DFT results

With WC, we obtain for PdPt3 (Pm-3m) a density of states within about 0.2 eV of the Fermi level of 1.797 states/eV per atom.
With PBEsol, we obtain for CdBe3S2Se2 (P3m1) a hole mass (harmonic mean over directions) of 0.642 m_e.
Calculations on HInO2 (Pmn21) (-3.6% biaxial strain in the (001) plane, other dimensions held) with PBEsol yield a calculated band gap of 2.05 eV. Measurements on HInO2 (Pmn21) find an optical gap of 3.7 eV (at an unstated temperature, by diffuse reflectance, on a powder).
Calculations on CsMgBr3 (P63/mmc) with PBE+D3(BJ) yield a mean electron mass of 0.31 electron masses.
Calculations on Co (Im-3m, No. 229) with WC yield a density of states within about 0.2 eV of the Fermi level of 1.502 states/eV per atom, a mean Fermi velocity of 3.198 10⁵ m/s, a spin polarisation near the Fermi level of -79.81 % and a largest spin moment on one atom of 1.786 μB. Experimentally, Co (Im-3m) has an ordered moment of 1.7 μB (film, for Co).
Calculations on NaLaZr2O6 (P4/mmm) (on the lattice of NaLaTi2O6) with HSE06 yield a calculated smallest direct gap of 4.907 eV.
With LDA, we obtain for MoSe2TaTe2 (P3m1, No. 156) (+1.2% equibiaxial strain in (0001)) a density of states within about 0.2 eV of the Fermi level of 0.519 states/eV per atom, an energy relative to the unstrained cell of 3.606 meV/atom and a mean in-plane stress, positive in tension of 2.187 GPa.
Calculations on HfNRu (Pm, No. 6) (using the HfZrN cell parameters) with r²SCAN (remark: doubtful: a control may not isolate what it is meant to, or may not be quite as described) yield a density of states within about 0.4 eV of the Fermi level of 0.528 states/eV per atom.
With r2SCAN+D3(BJ), we obtain for CdMg2O8Sn5 (Pm, No. 6) (at 6 gigapascals) a longest distance from Cd to its first shell of neighbours of 2.275 Å and a change in volume of -10.93 %.
Calculations on AlBi2Cu12Zn (P-6m2, No. 187) (uniaxial strain ∥ [11-20]: -2.4%, transverse dimensions constant) with r²SCAN yield a calculated band gap of 0.00 eV.
With GFN1-xTB (tight binding), we obtain for ordered Ga0.75Al0.25As0.75Sb0.25 (P3m1, No. 156) (+2.4% equibiaxial strain in (10-10)) an energy relative to the unstrained cell of 9.186 meV/atom and a mean in-plane stress, positive in tension of 2.477 GPa.
With PET-OMat-S (machine-learned potential), we obtain for TiWCN (P3) a shear modulus (Hill average) of 135.9 GPa, a Young's modulus (Hill average) of 345.8 GPa, an elastic constant C11 of 408.0 GPa, an elastic constant C12 of 201.0 GPa, an elastic constant C13 of 124.8 GPa and an elastic constant C33 of 569.7 GPa.
Calculations on rhombohedral Sb2Se3 (R-3m, No. 166) with vdW-DF-cx yield a calculated band gap of 0.00 eV. Measurements on Sb2Se3 (orthorhombic, Pnma) find a band gap of 1.2 eV (0 K, approximate).
Calculations on AlGaNP (P3m1, No. 156) with PBEsol yield a bulk modulus of 119 GPa.
Calculations on Bi2HfSb2Sr (Aem2, No. 39) with PBEsol yield a calculated band gap of 0.00 eV.
With PBE, we obtain for MnO6Sr2V (P4/mmm, No. 123) an energy of formation of -2.54 eV per atom.